compound  symmetry  experiment  functional  result
tetragonal Cu₃CsO₄  #123  -  r2SCAN meta-GGA  G-modulus 24 GPa; E-modulus 63 GPa
monoclinic Cd₃AsI₃  #6  -  r2SCAN meta-GGA  enthalpy of formation -0.55 eV per atom
rhombohedral MnLi₂F₆  #155  MnLi2F6 (P-3m1): volume = 10.44 Å³/atom (diffraction)  r2SCAN meta-GGA  mean atomic volume 31.4 Å³ per atom
triclinic Ta₂Hf₂O₉  #2  -  r2SCAN meta-GGA  mean atomic volume 11.6 Å³ per atom